First-principles data

Bi2ThO4F2 (No. 141) / r2SCAN+rVV10 / average volume per atom 14 Å³ per atom
Cr3OsO6(OH)2 (No. 12) / r²SCAN / average volume per atom 9 Å³ per atom
K3LuCl6 (P21/c) / PBE / average volume per atom 31 Å³ per atom
Fe3B2 (No. 62) / PBE / average volume per atom 9 Å³ per atom
Mo9P (No. 139) / PBE / average volume per atom 17 Å³ per atom
Mn2CrGa (No. 225) / PBEsol / average volume per atom 11 Å³ per atom
TmAu3 (No. 63) / PBE / average volume per atom 20 Å³ per atom [measured: TmAu3 (Pmmn): volume 18.83 Å³/atom (diffraction)]
Mg2RhAu (No. 225) / r²SCAN / average volume per atom 16 Å³ per atom
LiBaInSb2 (No. 156), spin-paired calculation / r²SCAN / average volume per atom 33 Å³ per atom
skippenite (Bi2TeSe2) (R-3m) / r2SCAN+D4 / average volume per atom 31 Å³ per atom [measured: volume 29.43 Å³/atom (diffraction)]
InRe3Se4Br2 (No. 12) / r2SCAN+rVV10 / average volume per atom 25 Å³ per atom
NaFeO2 (Pna21) / r2SCAN+rVV10 / average volume per atom 13 Å³ per atom [measured: volume 13.60 Å³/atom (diffraction)]